Ta2O3Se (P3m1, #156) / PBE+D3(BJ) / atomic volume 14.3 Å3/atom
SnSi3CGe3 (Amm2, #38) / PBEsol / atomic volume 18.4 Å3/atom
ordered Ba0.5Sr0.5ZrO3 (P4/mmm, #123) / PBEsol / density 5.814 g/cm³ / mean nearest-neighbor separation 2.250 Å / lattice constant a 5.881 Å / c 4.157 Å / mean distance between the zirconium site and the 6 closest atoms 2.079 Å
Ti2LaKO6 (P4/mmm, #123), -1.2% biaxial strain in the (001) plane / LDA / theoretical energy band gap 1.78 eV
Ti2ZrPb3O9 (Pm, #6), -1% uniaxial strain along [010] / HSE06 / theoretical lowest direct band-gap energy E_dir 3.533 eV
ordered BaZr0.5Ti0.5O3 (P4/mmm, #123), on the lattice of Sr2ZrTiO6 / PBE / mean nearest-neighbor separation 2.165 Å / mean distance between the barium site and the 12 closest atoms 2.871 Å
β-tin Si (I41/amd, #141) / PBE / DOS within ~0.2 eV of E_F 0.357 states/eV per atom / average Fermi velocity 12.47 10⁵ m/s
KCl, at 8 GPa / MACE-MPA-0 (machine-learned potential) (remark: without LO-TO splitting) / highest phonon wavenumber at q = 0 (without LO–TO splitting) 217 cm⁻¹ [observed: KCl (Fm-3m) at ambient pressure: highest zone-centre phonon = 145.4 cm⁻¹]
CsCl-type RuSi (Pm-3m, #221), -2% uniaxial strain along [110] / PBE / atomic volume 12.6 Å3/atom
HFeSe2 (P-1, #2) / PBEsol / magnetic moment per atom 0.00 μB per atom
tetragonal BiOCl, +3% uniaxial strain along [110] / LDA / theoretical lowest direct band-gap energy E_dir 2.539 eV [observed: unstrained BiOCl (P4/nmm): smallest direct gap = 3.5 eV (298 K, optical absorption)]
Hg2Pb3S5 (C2/m, #12) / revTPSS (remark: doubtful: the gap is so narrow that the bands may be inverted) / m_h* (harmonic average over directions) 0.617 m_e